DFT results

tetragonal IrNiAs in #129, Cu atom occupying a Ni lattice site, 25% Cu doping
functional: LAK
remark: doubtful: the average over energy may be far from the value at the Fermi level itself, and can even change the other way
density of states within about 0.4 eV of the Fermi energy: 0.339 states/eV per atom

C15b ZrCu5, neutral vacancy on the Cu sublattice (16-fold site), calculated in a cell of 24 atoms
functional: DFT (LDA)
density of states within about 0.4 eV of the Fermi energy: 0.493 states/eV per atom

Co4C in Pm-3m
functional: DFT (LDA)
total magnetic moment per atom: 0.86 μ_B/atom

trigonal ordered NbS1.5Se0.5 in #156, neutral vacancy on the Se sublattice, calculated in a cell of 24 atoms
functional: GFN1-xTB (tight binding)
density of states within about 0.4 eV of the Fermi energy: 0.972 states/eV per atom

rhombohedral SnBiSbTe4 in #160, two-dimensional (2D) nanosheet, 1-layer
functional: rev-vdW-DF2
EA: 4.54 eV

HfTaNbC3 in Imm2, (010) surface, 4.5 Å film
functional: DFT (PBEsol)
density of states within about 0.2 eV of the Fermi energy: 0.389 states/eV per atom

monoclinic NbWS4 in #6, two-dimensional (2D) nanosheet, 2-layer
functional: PBE+D3(BJ)
cleaving energy: 0.65 J m⁻²

orthorhombic Co2Ni2GeSi3 in #38
functional: DFT (PBEsol)
density of states within about 0.4 eV of the Fermi energy: 0.450 states/eV per atom
spin polarization near E_F: -19.65 %
maximum site-projected spin moment: 0.335 Bohr magnetons
energy of mixing ΔE_mix (reference states: Ni4GeSi3 and Co4GeSi3, both in space group Amm2): -26.61 meV atom⁻¹

tetragonal Si2CGe in #115, at a (001) biaxial strain of -1%, indices referred to the ordered structure's axes
functional: r²SCAN+rVV10
density of states within about 0.4 eV of the Fermi energy: 0.157 states/eV per atom

L11 PtCu in R-3m, (11-20) surface, 8.2 Å film
functional: DFT (PBE)
surface energy per unit area: 1.91 J m⁻²

rock salt MgO
functional: DFT (PBEsol)
theoretical band gap: 4.62 eV
experimental value: band gap 7.8 eV

ordered GaTe0.5Se0.5, two-dimensional (2D) nanosheet
functional: DFT (PBE)
remark: doubtful
EA: 4.35 eV

orthorhombic BaCl2, neutral vacancy on the Cl sublattice (12-fold site), calculated in a cell of 24 atoms
functional: DFT (PBEsol)
M_tot per cell: 1 Bohr magnetons
maximum site-projected spin moment: 0.038 Bohr magnetons

trigonal WMoSe3Te in #156, Ta atom occupying a W lattice site, on 1 of 4 sublattice sites
functional: PBE+D3(BJ)
remark: doubtful: the moment doesn't fit the electron count, so bands are partly filled on this k-mesh
M_tot per cell: 0.545 Bohr magnetons
maximum site-projected spin moment: 0.076 Bohr magnetons

tetragonal KLaHf2O6 in #121
functional: DFT (PBE)
theoretical max. energy gap near E_F: 4.078 eV
theoretical E_gap (HOMO-LUMO): 4.078 eV

orthorhombic ordered NiGe0.5Si0.5 in #26, (0 1 0) facet, 5.7 Å thick
functional: DFT (LDA)
vacuum work function: 4.71 eV

rhombohedral ordered SnSe1.5S0.5 in #166
functional: DFT (PBE)
atomic volume: 27.2 A^3/atom

zinc blende GeC
functional: MACE-MPA-0 (machine-learned potential)
atomic volume: 12.4 A^3/atom

orthorhombic TaNb3As2P2 in #25, Si atom occupying an As lattice site (next to 4 Nb and 2 Ta), 12.5% Si doping
functional: DFT (PBEsol)
density of states within about 0.4 eV of the Fermi energy: 0.281 states/eV per atom

orthorhombic TiPtSi in #62, (0 1 0) facet, 3.8 Å thick
functional: DFT (PBE)
surface energy per unit area: 2.07 J m⁻²

layered LiMoO2 in R-3m, (11-20) surface, 5.5 Å film
functional: DFT (PBE)
E_vac − E_VBM: 3.11 eV

monoclinic HfSe2 in #14, (0 0 1) facet, 16.2 Å thick
functional: DFT (PBE)
remark: doubtful: it includes the strain energy of another functional's geometry
surface energy per unit area: 0.60 J m⁻²

trigonal AlBN2 in #156, Zn atom occupying an Al lattice site, on 1 of 9 sublattice sites
functional: DFT (PBEsol)
a: 2.839 Å
lattice parameter c: 4.717 Å
⟨d_NN⟩ (dopant site, 4-fold coordination): 1.908 Å
atomic volume change ΔΩ/Ω_0: 0.244 %

tetragonal WSi2 in I4/mmm, under -3.6% of biaxial strain in the (001) plane
functional: revTPSS
density of states within about 0.4 eV of the Fermi energy: 0.149 states/eV per atom